DFT results

Zr (Fm-3m) was studied in r2SCAN meta-GGA, where its mean density of states in a window of roughly ±0.2 eV centred on EF equals 1.417 states/eV per atom, its mean Fermi velocity ⟨vF⟩ equals 4.956 10⁵ m/s, its Drude plasma energy ħω_p averaged over directions equals 6.529 eV and its direction-averaged ρλ equals 6.189 10⁻¹⁶ Ω m². zirconium germanate (P-4m2) (same cell size and shape as ZrTiO₄) was studied in DFT (PBE), where its calculated smallest direct gap equals 0.778 eV. TaNbN2 (P3m1) (at 10 GPa) was studied in r2SCAN+rVV10, where its mean density of states in a window of roughly ±0.4 eV centred on EF equals 0.261 states/eV per atom. Within DFT (PBEsol), MnIrS₄ (P2₁/c) is found to have a mean distance d_avg of the 6 nearest atoms from the Ir site of 2.351 Å. Within DFT (PBE), MnK₂PI (Ima2) (ferromagnetic) is found to have a total magnetic moment per atom of 1.00 Bohr magnetons per atom. Within DFT (PBEsol), LiInO (P4/mmm) (+1.5% equibiaxial strain in (001)) is found to have a volume per atom of 13.6 Å³/atom. Li2O3 (Pn-3m) was studied in RPBE (remark: doubtful), where its mean density of states in a window of roughly ±0.2 eV centred on EF equals 0.436 states/eV per atom. Within r2SCAN+D3(BJ), a 2D form of Ga₅InTe₆ (biaxial strain ε∥ = +2.4%) is found to have an electron effective mass of 0.23 m_e. Within r2SCAN+rVV10, rocksalt zirconium nitride (Fm-3m) is found to have a volume per atom of 12.0 Å³/atom. Experiment gives ZrN (Fm-3m) a volume of 11.99 Å³/atom (diffraction). Within PET-OMAD-S (machine-learned potential), NaCl-type lutetium monoselenide is found to have a volume per atom of 22.0 Å³/atom. Experimentally, it has a volume of 21.67 Å³/atom (diffraction). Within r2SCAN meta-GGA, GaAl3O6 (R-3) (R-3 order with 50% unlike pairs) (remark: doubtful: it includes the strain energy of another functional's geometry) is found to have an energy relative to the ordered R3 structure of 3.393 meV/atom. Within DFT (PBEsol), ordered NiGe₀.₅Si₀.₅ (P2₁/m) (pressure: 7.5 GPa) is found to have a mean density of states in a window of roughly ±0.2 eV centred on EF of 0.268 states/eV per atom.